B1 plutonium monoantimonide(0 0 1) surface, 12.3 Å thick film
functional: BLYP
near-Fermi-level density of states (DOS, window half-width ≈ 0.2 eV): 3.439 states/eV per atom
near-EF spin polarization: 97.47 %
maximum local spin moment: 5.082 μB

orthorhombic Hf2TiNbSi8 in C222, neutral silicon vacancy defect (next to 2 Hf, 9 Si and 3 Ti), cell size N_atoms = 36
functional: r²SCAN
average outward breathing displacement of the defect's nearest neighbours: -0.093 Å
largest displacement magnitude among host-lattice atoms: 1.158 Å

monoclinic BaPt2Sb2(1 1 0) surface in C2/m, 19.1 Å thick film
functional: r²SCAN
vacuum work function: 3.80 eV

ordered Ba0.5Sr0.5, film, in (001) orientation,, thickness ~10 Å, Eu replacing the outermost Sr atoms
functional: GGA-PBEsol
vacuum work function: 2.42 eV

orthorhombic LaYPt2(0 1 0) surface in Amm2, 7.6 Å thick film
functional: r²SCAN+D3(BJ)-ATM
near-Fermi-level density of states (DOS, window half-width ≈ 0.2 eV): 0.700 states/eV per atom

tetragonal Y4Rh in I-42d, palladium-on-rhodium substitution, 1 out of 6
functional: r²SCAN
remark: doubtful
near-Fermi-level density of states (DOS, window half-width ≈ 0.4 eV): 0.971 states/eV per atom
near-EF spin polarization: 7.25 %
M_tot per cell: 6.189 μB
maximum local spin moment: 0.092 μB

boron oxide-II(0 1 0) surface, 9.2 Å thick film
functional: GAM
ionisation energy: 7.82 eV

orthorhombic La5Si2Te in Fmmm, neutral antisite tellurium on the silicon sublattice (site 1 of 2), cell size N_atoms = 32
functional: r²SCAN
remark: doubtful: this method may have relaxed the cell to another structure than the given one
near-Fermi-level density of states (DOS, window half-width ≈ 0.4 eV): 1.081 states/eV per atom

tetragonal ordered Sn0.5Ge0.0625Si0.4375 in P-4, indium-on-tin substitution (site 2 of 4), 1 out of 16
functional: r²SCAN+rVV10
ΔE_sub: 0.21 eV

tetragonal SrAl3Si in I4mm
functional: r²SCAN+SOC
near-Fermi-level density of states (DOS, window half-width ≈ 0.4 eV): 0.370 states/eV per atom

hexagonal magnesium oxide(11-20) surface in P63mc, 4.9 Å thick film
functional: LDA
remark: doubtful: it includes the strain energy of another functional's geometry
E_surf: 1.58 J/m^2
experiment: MgO (Fm-3m): surface energy 1.2 J/m² (experimental)

orthorhombic Rb2GeClBr3(1 0 0) surface in Immm, 7.8 Å thick film
functional: GGA-PBEsol
E_surf: 0.18 J/m^2

rhombohedral CaMg2Pt9 in R-3m, neutral magnesium vacancy defect, cell size N_atoms = 36
functional: HSE
near-Fermi-level density of states (DOS, window half-width ≈ 0.4 eV): 0.460 states/eV per atom

triclinic BiSb5Se4S2Te3 in P1
functional: HSE06+D3
calculated energy band gap: 1.15 eV

trigonal Zn6Se5Te(10-10) surface in P31m, 12.1 Å thick film
functional: LDA
ionisation energy: 5.82 eV

rhombohedral K2ScTlCl6 in R3, rubidium-on-potassium substitution (site 1 of 2), 1 out of 8
functional: DSH
calculated maximum bandgap in the neighbourhood of the Fermi energy: 7.105 eV
calculated HOMO-LUMO gap: 7.105 eV

Mg2RhAl4Ge2 in C2/m, neutral Rh interstitial, 36-atom cell, from the pure elements
functional: GGA-PBEsol
E_f: -1.54 eV

tetragonal Zr5Mo(1 0 1) surface in P4/mmm, 6.4 Å thick film
functional: HSE
near-Fermi-level density of states (DOS, window half-width ≈ 0.2 eV): 0.805 states/eV per atom

MoPtNi2 in I4/mmm, neutral Ni vacancy, 32-atom cell, from the pure elements
functional: r²SCAN+rVV10
E_f: 1.71 eV

cubic ZrAu2Al in Fm-3m, hafnium-on-zirconium substitution, 1 out of 8
functional: BLYP
remark: doubtful: it includes the strain energy of another functional's geometry
ΔE_sub: 0.23 eV

trigonal ScAu2AgGa2(11-20) surface in P-3m1, 8.9 Å thick film
functional: SOGGA
near-Fermi-level density of states (DOS, window half-width ≈ 0.2 eV): 0.530 states/eV per atom

orthorhombic CsTlCu2Cl4(0 1 0) surface in I222, 7.9 Å thick film
functional: HSE
E_surf: 0.06 J/m^2

triclinic ZnHgGe2P3As in P1
functional: GGA-PBEsol
density: 5.553 g/cc
mean nearest-neighbor separation: 2.376 Å
lattice parameter a: 5.607 Å
lattice parameter b: 5.635 Å
lattice constant c: 6.752 Å
average distance from Hg to its 4 nearest neighbors: 2.535 Å

cubic NbSi(0 0 1) surface in P213, 5.0 Å thick film
functional: HSE
vacuum work function: 3.84 eV

tetragonal UPdSb2 in P4/nmm, neutral palladium self-interstitial, cell size N_atoms = 32
functional: GGA-PBEsol
largest displacement magnitude among host-lattice atoms: 0.567 Å

alpha-ZrNCl in Pmmn, sheet, 2 layers
functional: GW (G0W0 from r²SCAN)
calculated minimum direct band gap: 3.195 eV
experiment: bulk ZrNCl (R-3m): smallest direct gap 3.4 eV (at an unstated temperature, by optical absorption)

tetragonal Ti2Pd2GaSb(1 1 0) surface in I-42d, 8.5 Å thick film
functional: GGA-PBEsol
E_surf: 1.76 J/m^2

hexagonal TiIrGe in P-62c, neutral antisite germanium on the iridium sublattice (10-fold site), 36-atom cell, chemical potentials of the pure elements
functional: HSE
remark: doubtful: it includes the strain energy of another functional's geometry
E_f: 2.37 eV

tetragonal NpFe4Al8 in I4/mmm, silicon-on-aluminum substitution (14-fold site), doped with 12.5% silicon
functional: GGA-PBEsol
remark: doubtful
near-Fermi-level density of states (DOS, window half-width ≈ 0.4 eV): 0.971 states/eV per atom
near-EF spin polarization: 30.01 %
M_tot per cell: 8.19 μB

monoclinic Cu2In2Sb(1 0 0) surface in C2/m, 4.3 Å thick film
functional: GGA-PBEsol
mean nearest-neighbor separation: 2.656 Å
film thickness measured between the outermost atomic centers: 3.382 Å
shortest nearest-neighbor distance: 2.471 Å

trigonal Ta6CN2 in P-3m1, neutral tantalum vacancy defect (site 2 of 3), 36-atom cell, chemical potentials of the pure elements
functional: r²SCAN
E_f: 2.66 eV

tetragonal Ti5Se4 in I4/m, indium-on-titanium substitution (12-fold site), 1 out of 15
functional: GGA-PBEsol
near-Fermi-level density of states (DOS, window half-width ≈ 0.4 eV): 0.673 states/eV per atom